Simulation summary

Calculations on Cs3BiTe3 (P213) (light: 520, lifetime: 1, gap: HSE06, bands: semilocal) with AMSET (on r2SCAN's bands) yield an electron mobility in the cell of 1.0 cm² V⁻¹ s⁻¹ and a hole drift mobility in the PV cell of 1.2 cm² V⁻¹ s⁻¹.
Calculations on Mn5 Nb2 Ti3 (Cmcm) with r2SCAN yield a maximum local magnetic moment of 2.85 μ_B, a μ_0M_s of 0.26 T and a Fermi-level spin polarization magnitude of 9 %.
With r2SCAN, we obtain for BiBeRuO5 (P-1) an elastic shear modulus of 79 GPa and a Young's modulus (Y) of 199 GPa.
With HSE06, we obtain for Al2 O6 Te1 (P4_2/mnm) a calculated smallest direct gap of 4.41 eV, a mass density of 5.35 g/cc and a formation energy ΔE_cp relative to the most competing phases of -124 meV/atom.
With r2SCAN+rVV10, we obtain for PdTa2O7 (P21212) a mass density of 8.46 g/cc, a formation energy ΔE_cp relative to the most competing phases of 24 meV/atom and a cohesive energy (E_coh) of 6.43 eV per atom.
Calculations on Cu3ScO3 (C2221) with r2SCAN+rVV10 yield a magnetic moment of 0.0 μB/atom.
Calculations on Cl1 F4 K1 Rb2 Se1 Zr1 (I4mm) with r2SCAN yield an average volume per atom of 25 Å³ per atom.
Calculations on InAlN2 (Pna21) with G0W0 from r2SCAN yield a calculated direct–fundamental quasiparticle gap difference (G₀W₀, electron–hole interaction neglected) of 0.00 eV.
Calculations on Ga2 O2 Sc1 (P2_1/c) with r2SCAN yield a magnetic moment of 0.0 μB/atom.
With r2SCAN+U+rVV10, we obtain for CuCrF8 (I4/m) (remark: the magnetic order is undecided) a maximum local magnetic moment of 1.14 μ_B, a μ_0M_s of 0.09 T and an energy of the lowest non-ferromagnetic order relative to the ferromagnetic state of -83 meV per magnetic atom.
With PET-OMat, harmonic, on a structure that the potential relaxed and DFT didn't, we obtain for F7 Ni2 Y1 (P2_1) a MLIP-predicted lowest ω_opt(Γ) (< 0 if imaginary) of 31 cm^-1, a MLIP highest zone-center phonon frequency without the non-analytical correction of 515 cm^-1, a phonon ω_min over cell-doubling q (ML potential, < 0 if imaginary) of 16 cm^-1, a largest imaginary phonon frequency from a machine-learning potential (given as negative, 0 if none) of 0 cm^-1, a maximum phonon frequency (machine-learning potential) of 541 cm^-1 and a MLIP-predicted mean phonon wavenumber of 268 cm^-1.
With PBEsol, we obtain for Fe5 Si3 (I4/mcm) an elastic shear modulus of 106 GPa and a Young's modulus (Y) of 271 GPa. Experimentally, Fe5 Si3 (P63/mcm) has a Young's modulus of 225 GPa (polycrystal, 273 K, flexural resonance).
Calculations on Mn3 O8 Zn2 (P4_332) with r2SCAN+U yield a maximum local magnetic moment of 2.55 μ_B, a μ_0M_s of 0.77 T and an energy of the lowest non-ferromagnetic order relative to the ferromagnetic state of 2 meV per magnetic atom.
With r2SCAN, we obtain for hexagonal nickel nitride a mass density of 8.22 g/cc, a cohesive energy (E_coh) of 4.66 eV per atom and a total density of states (TDOS) at E_F of 0.528 per eV per atom. Measurements on Ni3N (hexagonal, P6322) find a density of 7.66 g/cm³.
Calculations on La3 Mo1 S6 (P2_1/m) with HSE06+D3 yield a maximum local magnetic moment of 1.43 μ_B and a μ_0M_s of 0.00 T.
Calculations on IrV2O5 (Pm) with r2SCAN+U (remark: the magnetic order is undecided) yield a magnetic moment of 0.3 μB/atom.
With r2SCAN, we obtain for La3Hf4N4 (P-3m1) a mass density of 10.18 g/cc, a cohesive energy (E_coh) of 6.42 eV per atom and a total density of states (TDOS) at E_F of 0.544 per eV per atom.
With r2SCAN+DMFT at 600 K, paramagnetic, we obtain for honeycomb layered Na3BiNi2O6 (double counting: following, bands: r2scan, kelvin: 600) a paramagnetic DFT+DMFT gap of 2.3 eV, a largest screened local moment along one axis from paramagnetic DMFT of 1.89 μ_B and a largest equal-time local moment ⟨m_z²⟩^(1/2) from dynamical mean-field theory (DMFT) of 1.92 μ_B.
With r2SCAN, we obtain for Fe3PtN (Pm-3m) a magnetic moment of 1.7 μB/atom. In the lab, it shows a saturation moment per atom of 1.58 μB (fcc).
With r2SCAN+rVV10, we obtain for O7 P1 Tm1 W1 (P2_1) a mass density of 6.36 g/cc and a formation energy ΔE_cp relative to the most competing phases of 160 meV/atom.
With HSE06, we obtain for rock-salt germanium telluride a calculated smallest direct gap of 0.42 eV.
Calculations on Ag1 Al1 Cr1 Ta1 V1 W1 (Amm2) with r2SCAN yield an enthalpy of formation of -0.1 eV per atom.
With r2SCAN, we obtain for Ge2 In3 (P2_1/m) a mass density of 6.26 g/cc, a cohesive energy (E_coh) of 2.97 eV per atom and a total density of states (TDOS) at E_F of 0.27 per eV per atom.
Calculations on Ni3 Pt4 (I4/mmm) with r2SCAN yield a maximum local magnetic moment of 1.09 μ_B, a μ_0M_s of 0.47 T, a Fermi-level spin polarization magnitude of 48 % and an energy of the lowest non-ferromagnetic order relative to the ferromagnetic state of 11 meV per magnetic atom.
Calculations on RbBaLuSeO6 (F-43m) with r2SCAN yield an elastic shear modulus of 96 GPa and a Young's modulus (Y) of 236 GPa.
With HSE06+D3, we obtain for Cr1 N5 P2 (P-1) a maximum local magnetic moment of 3.07 μ_B, a μ_0M_s of 0.00 T and an energy of the lowest non-ferromagnetic order relative to the ferromagnetic state of -10 meV per magnetic atom.
Calculations on Mg1 Mo1 N2 (P-6m2) with r2SCAN yield an elastic shear modulus of 117 GPa and a Young's modulus (Y) of 305 GPa.
Calculations on the (010) B2 C1 Mn2 W1 surface (Cmmm) with r2SCAN yield a surface energy of 1.9 J m-2.
Calculations on BeAlMoO4 (Pnma) with r2SCAN+U yield a mass density of 4.87 g/cc and a formation energy ΔE_cp relative to the most competing phases of -14 meV/atom.
With r2SCAN, we obtain for Sr2ZnTl2Sn (P3m1) an average volume per atom of 29 Å³ per atom.
Calculations on NiInAlO4 (P2221) with r2SCAN+U yield a calculated energy gap of 2.6 eV.
With r2SCAN, we obtain for Al1 Cu2 Ta1 (Fm-3m) a calculated energy gap of 0.0 eV.